First-principles data

With GGA-PBE, we obtain for CCrNTi in P4/mmm (remark: not the ground state) a volume of 9 Å^3/atom.

Calculations on SrZn2N2 in P-3m1 with GGA-PBEsol yield a volume of 13 Å^3/atom.

With GGA-PBEsol, we obtain for ordered Hf0.25Zr0.25Ti0.5O2 in Pmm2 a volume of 10 Å^3/atom.

With SevenNet-l3i5+D3(BJ) (machine-learned potential), we obtain for ordered InGa0.5Al0.5O3 in P-6m2 (+3% biaxial strain in the (11-20) plane) a volume of 12 Å^3/atom.

With optB86b-vdW, we obtain for SeSn3Te2 in P-3m1 (at 1 GPa) a volume of 30 Å^3/atom.

Calculations on C2N3Nb4V in P-6m2 (-0.75% uniaxial strain along [11-20]) with GGA-PBEsol yield a volume of 10 Å^3/atom.

Calculations on normal spinel Mg2TiO4 in Fd-3m (at 2.5 GPa) with GGA-PBE yield a volume of 11 Å^3/atom.

In the lab, unstrained BP (F-43m) shows a volume of 11.68 Å³/atom (diffraction). With GGA-PBEsol, we obtain for zinc-blende boron phosphide (+2.25% biaxial strain in the (001) plane) a volume of 12 Å^3/atom.

With GGA-PBEsol, we obtain for OSrTeZn in Cmcm a volume of 24 Å^3/atom.

With GGA-PBE, we obtain for NiPd2PtSi4 in Pm a volume of 14 Å^3/atom.

Calculations on Li2TaNbO6 in R-3 (+0.5% uniaxial strain along [11-20]) with GGA-PBEsol yield a volume of 11 Å^3/atom.

Calculations on ZnSnN2 (zinc tin nitride) in Pca2_1 with PET-OMat-S (machine-learned potential) yield a volume of 14 Å^3/atom.